Simulation summary

1. ScTiCu4Al2 [I41/amd], (110)-oriented surface, d_slab = 6.4 Å: r2SCAN meta-GGA work function 4.09 eV
2. MnIrCoSi [Imm2]: HSE12s calculated band gap 0.00 eV
3. Sr2MgIn2 [P4/mbm], (100)-oriented surface, d_slab = 7.9 Å: HISS density of states within about 0.2 eV of the Fermi level 0.589 states/eV per atom
4. TaWCr2 [P4/mmm], Hf substituting for Ta, 25% Hf: MS-PBEl density of states within about 0.4 eV of the Fermi level 0.741 states/eV per atom
5. NbWSi2C4 [P3m1], B on the C site (next to 1 Si and 3 W), 1/16 substitution: r2SCAN meta-GGA density of states within about 0.4 eV of the Fermi level 0.335 states/eV per atom
6. ScZr6N8 [Fm-3m], neutral N vacancy defect (6-fold site), calculated in a cell of 30 atoms: r2SCAN meta-GGA mean outward shift of the defect site's first shell of neighbours 0.056 Å, largest shift of a host atom 0.064 Å
7. Na4UO5 [I4/m], (001) surface, 6.9 Å film: SevenNet-0 (machine-learned potential) surface energy 0.42 J/m2
8. Sr4Zn3F14 [P-62m]: r2SCAN meta-GGA volume 13.5 Å³/atom; vs experiment: Sr4Zn3F14 (Cm): volume 13.49 Å³/atom (294 K, diffraction)
9. CdSiSb2 [I-42d]: r2SCAN meta-GGA mean electron mass 0.04 m_e
10. SrAs2SeS3 [P1]: HSE06 hybrid DFT energy of mixing from SrAs2S4 and SrAs2Se4 in the P1 structure -4.797 meV/atom
11. CoPt3Cu5 [Fmm2]: r2SCAN meta-GGA density 13.71 g/cm³, mean distance to the nearest neighbour 2.555 Å, lattice constant a 3.720 Å, lattice constant b 11.31 Å, lattice constant c 11.08 Å, mean distance from Co to its 12 nearest neighbours 2.617 Å
12. Ir4In3Sn3 [P2/m]: r2SCAN+rVV10 calculated band gap 0.00 eV
13. Li5CuO4 [C2/m], neutral Li-on-Cu antisite, 40-atom cell: r2SCAN meta-GGA mean outward shift of the defect site's first shell of neighbours 0.064 Å, largest shift of a host atom 0.150 Å
14. La2CuZn4Al3 [P-4m2], neutral antisite La on the Zn sublattice (site 3 of 3), 30-atom simulation cell, with respect to the elemental phases: r2SCAN+SOC (remark: doubtful: it includes the strain energy of another functional's geometry) defect formation energy 1.46 eV
15. La3Ni4Ga2 [C2/m]: DFT (PBEsol) density of states within about 0.4 eV of the Fermi level 0.784 states/eV per atom
16. NiS2 (nickel disulfide) [Pnnm], (100)-oriented surface, d_slab = 4.5 Å: DFT (PBEsol) work function 4.97 eV
17. hexagonal pentaniobium trisilicide, As on the Si site, 1/12 substitution: r2SCAN meta-GGA substitution energy -0.05 eV
18. Cd4ZnS5 [R3m]: DFT-LDA (remark: doubtful: it includes the strain energy of another functional's geometry) energy of formation -0.69 eV/atom
19. ordered Mg0.5Cd0.25Zn0.25O [Pm], neutral Cd vacancy defect (site 2 of 2), calculated in a cell of 32 atoms: r2SCAN meta-GGA calculated widest gap near the Fermi level 1.569 eV, calculated gap between filled and empty levels 0.028 eV
20. orthorhombic perovskite barium titanium oxide, Lu on the Ba site, 1/8 substitution: r2SCAN meta-GGA lattice constant a 3.975 Å, lattice constant b 5.634 Å, lattice constant c 5.678 Å, change in volume per atom -2.362 %
21. Pb8Se5STe2 [F222]: vdW-DF-cx (remark: doubtful) mean electron mass 0.13 m_e
22. Tl3Cd2I7 [Pbam], (010)-oriented surface, d_slab = 22.1 Å: r2SCAN meta-GGA electron affinity 3.66 eV
23. Pb4SnSSe4 [I4/m], (100)-oriented surface, d_slab = 19.1 Å: N12-SX electron affinity 3.23 eV
24. Sr2Au [I4/mcm], neutral N interstitial, calculated in a cell of 24 atoms: HSE06 hybrid DFT density of states within about 0.4 eV of the Fermi level 0.536 states/eV per atom